Computed values

In the lab, PbSbO2I (alloy, I4/mmm) shows a band gap of 2.48 eV (UV/Vis diffuse reflectance). r2SCAN with spin-orbit coupling predicts that PbSbO2I [I4mm] has a band gap with spin-orbit coupling in r2SCAN of 1.54 eV. linear response in PBEsol gives magnesium rhodium beryllium phosphide (MgRh6BeP3) [P-6m2] an electron-phonon coupling λ of 0.35. DFT-r2SCAN gives zinc titanium nitride (ZnTi3N2) [P63/mmc] a highest vibration at Γ, without the longitudinal shift of 592 cm⁻¹, a lowest optical vibration of 67 cm⁻¹ and a root-mean-square frequency of the vibrations of 363 cm⁻¹. DFT-r2SCAN predicts that the Ta-Tc-Ga compound TaTc6Ga [P-6m2] has a formation energy of 0.03 eV/atom.